Simulation summary

With DFT-PBEsol, we obtain for Ta3Mo2 intermetallic [I4/mmm, tetragonal] a bulk modulus of 237 GPa.

With MACE-MPA-0 (machine-learned potential), we obtain for ZrVCo intermetallic [Imma, orthorhombic] a bulk modulus of 154 GPa.

With PET-OMat-S (machine-learned potential), we obtain for TlCu2InCl6 [R-3] a bulk modulus of 19 GPa.

With DFT-PBEsol, we obtain for NiVP2 (nickel vanadium phosphide) [P63/mmc, hexagonal] a bulk modulus of 192 GPa.

With Stillinger-Weber (force field), we obtain for HgCd5S4Te2 [R3] a bulk modulus of 54 GPa.

With DFT-PBEsol, we obtain for RuCu7 [P4/mmm] a bulk modulus of 184 GPa.

Calculations on InB2As2Sb [Imm2] with PET-OMAD-S (machine-learned potential) yield a bulk modulus of 89 GPa.

Calculations on In2CdSiAsP3 [Cm, monoclinic] with PET-OMAD-S (machine-learned potential) yield a bulk modulus of 68 GPa.

With PET-OMat-S (machine-learned potential), we obtain for KNa2As (potassium sodium arsenide) [Pmmn, orthorhombic] a bulk modulus of 15 GPa.

Calculations on LiBa2CuO4 (lithium barium copper oxide) [P4/mmm, tetragonal] with SevenNet-l3i5 (machine-learned potential) yield a bulk modulus of 74 GPa.

Calculations on wakefieldite (yttrium orthovanadate) with DFT-PBEsol yield a bulk modulus of 138 GPa. In the lab, YVO4 (I41/amd) shows a bulk modulus of 130 GPa (powder, high-pressure X-ray diffraction in nitrogen).

Calculations on ordered SiSe1.75S0.25 [P3m1, trigonal] with PET-OMat-S+D3(BJ) (machine-learned potential) yield a bulk modulus of 49 GPa.